Ca2BiCl (space group I41/amd) by r²SCAN => formation energy -1.64 eV/atom
RuAl2 (space group P6222) by r²SCAN => theoretical band gap 0.32 eV; vs observed: RuAl2 (Fddd): band gap = 0.3 eV (polycrystal, 95% dense, Arrhenius fit of resistivity above 500 K)
scandium oxysulfide (Sc2O2S) (space group P21/m), Sc-site Cr (Cr_Sc) by r2SCAN, against HSE06's band edges => defect's donor level, below the conduction-band bottom 2.96 eV, defect's acceptor level, above the valence-band top 2.67 eV, defect's deepest level, from the nearer band edge 1.04 eV
LiBaN (space group P42/mmc) by r²SCAN => bulk modulus 48 GPa